Calculated properties

We ran r2SCAN meta-GGA on Ca6ZrO8 in Fm-3m, no. 225 and found that its average volume per atom is 14.5 Å^3/atom.
When Ag2GaCrO4 in P2/m, no. 10 is calculated with r²SCAN+U, the largest atomic magnetic moment is 2.45 μB, the net magnetization is 0.00 T and the min(E_non-FM) − E_FM is -4 meV per magnetic atom.
When Ca2CoSi2O7 (P-421m) is measured, the refractive index is 1.6764 (at 589 nm, greatest principal value). We ran PBEsol+DMFT at 600 K with no U on the anions, paramagnetic, at long wavelengths on Co-åkermanite (Ca2CoSi2O7) and found that its long-wavelength index of refraction from dynamical mean-field theory is 1.767.
When Sr3CdO4 in Pm-3m is calculated with HSE06 hybrid DFT, the hole Fermi surface complexity factor (HSE06) is 5.7, the minimum effective mass of holes over all directions at the HSE06 level is 0.92 m0, the largest principal hole effective mass (HSE06) is 0.92 m0, the smallest HSE06-calculated vertical energy distance from the hole band to the next band near the VB edge is 0.00 eV, the assured hole complexity factor calculated with the HSE06 hybrid functional is 5.7 and the assured hole DOS mass m_dh calculated with the HSE06 hybrid functional is 2.95 m0.
When Zr5GeSb3 in P63/mcm, no. 193 is calculated with DFT (PBEsol), the formation energy per atom is -0.90 eV/atom.
When the Rb4HfO4 (021) surface in P21/c, no. 14 is calculated with r2SCAN meta-GGA, the surface energy per unit area is 0.30 J/m2.
In experiments on ZnAl2O4 (Fd-3m), the thermal conductivity is 27.3 W/(m K) (ceramic, 97.0% dense, xenon flash). When zinc aluminate spinel in Fd-3m, no. 227 is calculated with Boltzmann equation in r²SCAN, the relative coherence contribution to the lattice thermal conductivity at room temperature (BTE, r2SCAN) is 3.32 %, the κ_L,max/κ_L,min at room temperature (r2SCAN, BTE) is 1.00, the lattice thermal conductivity along the least conductive direction at room temperature (r2SCAN) is 29.2 W/m·K, the mean fractional phonon linewidth at room temperature from r²SCAN Boltzmann transport calculations is 0.80 % and the direction-averaged lattice contribution to the thermal conductivity at room temperature from Boltzmann transport theory at the r2SCAN level is 29.18 W/m·K.
When HgZn2Se3 in Cc, no. 9 is calculated with r²SCAN+rVV10, the modulus of rigidity is 23 GPa and the Young modulus is 61 GPa.
When Ag2CdSiS4 in Pmn21, no. 31 is calculated with r2SCAN meta-GGA, the r2SCAN phonon thermal conductivity in the a direction at room temperature from Boltzmann transport theory is 0.85 W/m·K, the lattice thermal conductivity along the b axis at room temperature (BTE, r2SCAN) is 0.62 W/m·K, the lattice thermal conductivity along the c axis at room temperature (BTE, r2SCAN) is 0.80 W/m·K, the phonon MFP at 50% of cumulative κ_L at room temperature from the Boltzmann transport equation with r2SCAN is 31.0 nm, the Tr(κ_L)/3 of the isotopically pure material at room temperature (BTE, r2SCAN functional) is 0.76 W/m·K and the four-phonon contribution to the total scattering rate of heat-carrying phonons at room temperature (BTE, r2SCAN) is 26.6 %.
When TlYS2 in R-3m, no. 166 is calculated with G₀W₀@r²SCAN (with r²SCAN's spin-orbit coupling added), the calculated spin-orbit-corrected G0W0 minimum direct gap is 3.81 eV and the calculated E_g,dir − E_g (G0W0+SOC) is 1.40 eV.
When GaAl2Te3 in C2/m is calculated with r²SCAN+rVV10, harmonic, the min ω_opt(Γ) (r2SCAN, < 0 if imaginary) is 43 1/cm, the highest optical phonon frequency at the Gamma point calculated with r2SCAN without LO/TO splitting is 422 1/cm, the lowest wavenumber of the cell-doubling phonons calculated with r2SCAN (negative if imaginary) is 12 1/cm, the r²SCAN minimum phonon frequency (negative if imaginary, otherwise set to 0) is 0 1/cm, the highest r2SCAN phonon frequency is 422 1/cm and the first moment of the normalized r2SCAN phonon density of states is 168 1/cm.
We ran r2SCAN meta-GGA on HfGe2O6 in P42/mnm and found that its net spin moment is 0.00 Bohr magnetons per atom.
When Y6Al2N in Fm-3m, no. 225 is calculated with r2SCAN meta-GGA, the net spin moment is 0.00 Bohr magnetons per atom.
When the (041) surface of La2Pt4Ga3 in Cmce is calculated with r2SCAN meta-GGA, the surface energy per unit area is 1.10 J/m2.
When thorium oxide telluride in P4/nmm, no. 129 is calculated with Boltzmann equation in the hybrid HSE06+D3 (remark: relaxed again to a c axis 17% shorter than its try's), the κ_ph anisotropy ratio (max/min, 300 K, HSE06-BTE) is 1.89, the wave-like tunneling fraction of κ_L at room temperature from the Boltzmann transport equation with HSE06 is 1.18 %, the mean ratio of phonon linewidth to phonon frequency at room temperature from the Boltzmann equation with HSE06 force constants is 1.12 %, the HSE06 Boltzmann-transport lattice thermal conductivity κ_l along the poorest-conducting direction at room temperature is 5.35 W/m·K, the orientationally averaged κ_ph at room temperature from the BTE with HSE06 force constants is 8.51 W/m·K and the HSE06 mean lattice thermal conductivity κ_lat at room temperature including boundary scattering in 20 nm grains is 3.76 W/m·K.
We ran Boltzmann equation in r²SCAN+rVV10 on LiBa2AlGe2 in Ibam, no. 72 (remark: without scattering by electrons; metallic, and in good metals electrons carry most of the heat; the lattice part leaves out scattering by electrons, so may be too high) and found that its κ_L,max/κ_L,min at room temperature (r2SCAN, BTE) is 1.85, its minimum over directions of the lattice thermal conductivity κ_l at room temperature from r2SCAN Boltzmann transport is 1.68 W/m·K and its r²SCAN+rVV10 κ_l,avg at room temperature is 2.54 W/m·K.
We ran BSE on r²SCAN on Ca3AsP2 in P-62m, no. 189 and found that its X-ray linear dichroism (XLD) at the phosphorus K edge is 0.60 Mb and its Bethe-Salpeter exciton binding energy E_b of the first P 1s absorption peak is 0.6 eV.
When Sr2ScCrAsO3 in P4/nmm, no. 129 is calculated with r2SCAN meta-GGA, the formation energy per atom is -2.59 eV/atom.
When Zn5In2S8 in P2 is calculated with r2SCAN meta-GGA, the D_calc is 4.14 g cm⁻³, the decomposition energy ΔE_d (compound minus competing phases) is 24 meV/atom and the cohesion energy is 3.27 eV/atom.
When Ge3N4 (Fd-3m) is measured, the highest zone-centre phonon is 854 cm⁻¹ (polycrystal, Raman). When γ-Ge3N4 in Fd-3m is calculated with r2SCAN meta-GGA (remark: without LO-TO splitting), the highest Γ-point phonon frequency is 853 1/cm.
When the SrCd2O3 (103) surface in Immm, no. 71 is calculated with r2SCAN meta-GGA, the surface energy per unit area is 0.66 J/m2.
We ran r²SCAN, with independent particles on Y2Ni5Zn12 in R-3m, no. 166 and found that its extinction coefficient k of the film at 365 nm is 2.65 and its index of refraction of the film at 365 nm is 2.09.
We ran r2SCAN meta-GGA on ordered CdGeAs0.5P1.5 in C2, no. 5 and found that its r2SCAN phonon thermal conductivity in the a direction at room temperature from Boltzmann transport theory is 10.45 W/m·K, its lattice thermal conductivity along the b axis at room temperature (BTE, r2SCAN) is 9.85 W/m·K, its lattice thermal conductivity along the c axis at room temperature (BTE, r2SCAN) is 11.08 W/m·K, its phonon MFP at 50% of cumulative κ_L at room temperature from the Boltzmann transport equation with r2SCAN is 310.4 nm, its Tr(κ_L)/3 of the isotopically pure material at room temperature (BTE, r2SCAN functional) is 10.79 W/m·K and its four-phonon contribution to the total scattering rate of heat-carrying phonons at room temperature (BTE, r2SCAN) is 10.9 %.
When the Sc3GaS (201) surface in Pnma, no. 62 is calculated with r2SCAN meta-GGA, the WF is 3.27 eV.